Simulation summary

Compound & Space group & System & measured & Theory & Remark & Result \\
\hline
InGaB$_{2}$As$_{4}$ & #1 & +1.5% biaxial strain in the (001) plane & - & evGW0@r²SCAN & - & theoretical E$_{g}$ (direct) 0.448 eV \\
Pb$_{5}$HgSe$_{3}$Te$_{3}$ & #156 & - & - & HSE06 & - & theoretical E$_{g}$ (direct) 1.053 eV \\
cubic Ba$_{2}$BiTaO$_{6}$ & #225 & at 2.5 GPa & Ba2BiTaO6 (R-3): band gap 3.2 eV (film, 40 nm, optical absorption) & PBEsol & - & theoretical E$_{g}$ (direct) 2.453 eV \\
C$_{26}$H$_{10}$F$_{2}$N$_{4}$S$_{2}$ & #2 & at 3 GPa & - & HSE06+D3 & - & theoretical E$_{g}$ (direct) 0.971 eV \\
KInCl$_{3}$ & #148 & - & - & DD-PBE0 & - & theoretical E$_{g}$ (direct) 4.392 eV \\
KMnSb & #129 & - & - & evGW@r²SCAN & - & theoretical E$_{g}$ (direct) 1.708 eV \\
CaSnC2O6 & R-3 & - & - & SCAN & - & theoretical E$_{g}$ (direct) 3.998 eV \\
CH5NS2 & Pc & at 4 GPa & - & HSE06+D3 & - & theoretical E$_{g}$ (direct) 2.312 eV \\
scheelite-type BaWO$_{4}$ & - & - & - & M05 & - & theoretical E$_{g}$ (direct) 7.614 eV \\
hexagonal WO3 & P6/mmm & +3.38% shear strain between [1-100] and [0001] & unstrained WO3 (P21/c): smallest direct gap 3.5 eV (direct optical gap, photoelectrochemical) & evGW0@PBEsol & - & theoretical E$_{g}$ (direct) 2.348 eV \\
Sr$_{4}$Hf$_{3}$O$_{10}$ & #139 & - & - & r2SCAN & - & theoretical E$_{g}$ (direct) 4.531 eV \\
BeZnSe$_{2}$ & #8 & +1.6% uniaxial strain along [010] & - & HSE06 & - & theoretical E$_{g}$ (direct) 3.501 eV; strain energy 1.535 meV per atom; tension-positive uniaxial stress 1.595 GPa \\
TiO$_{2}$(B) & #12 & - & TiO2 (anatase, I41/amd): smallest direct gap 3.98 eV (experiment quoted from earlier work) & HSE06 & - & theoretical E$_{g}$ (direct) 4.635 eV \\
SnNb$_{2}$O$_{6}$ & #15 & +1.5% biaxial strain in the (001) plane & - & PBE0 & - & theoretical E$_{g}$ (direct) 3.412 eV \\
PbS & #38 & - & PbS (rocksalt, Fm-3m): smallest direct gap 0.41 eV (300 K, direct) & HSE06 & - & theoretical E$_{g}$ (direct) 1.235 eV \\
Ti2N2S & Cmc21 & +1% uniaxial strain along [001] & - & GW (G0W0 from r²SCAN) & - & theoretical E$_{g}$ (direct) 2.773 eV \\
Cs$_{2}$KRhF$_{6}$ & #225 & - & - & optB88-vdW & - & theoretical E$_{g}$ (direct) 2.088 eV \\
CdZn4SSe4 & I-4m2 & - & - & HSE06 & - & theoretical E$_{g}$ (direct) 2.313 eV \\
Li$_{9}$NSe$_{3}$ & #221 & on the lattice of Li9NS3 & - & HSEsol & - & theoretical E$_{g}$ (direct) 3.082 eV; median optical excitation energy 7.544 eV \\
beta-InSe & #194 & +2.4% shear strain between [1-100] and [11-20] & unstrained InSe (P63/mmc): band gap 1.34 eV (12 K, photoluminescence) & TM & - & theoretical E$_{g}$ (direct) 0.746 eV \\
CuAlOSe & P4/nmm & - & - & M11-L & - & theoretical E$_{g}$ (direct) 0.769 eV \\
H3CdSBr3 & P1 & on the lattice of H3CdSI3 & - & r²SCAN+D3(BJ) & - & theoretical E$_{g}$ (direct) 3.208 eV \\
SnMoS$_{4}$ & - & nanosheet & - & HSEsol & doubtful: the gap is so narrow that the bands may be crossed or inverted & theoretical E$_{g}$ (direct) 0.371 eV \\
KNaSr$_{2}$Cl$_{6}$ & #146 & -0.8% biaxial strain in the (10-10) plane & - & r2SCAN & - & theoretical E$_{g}$ (direct) 6.030 eV \\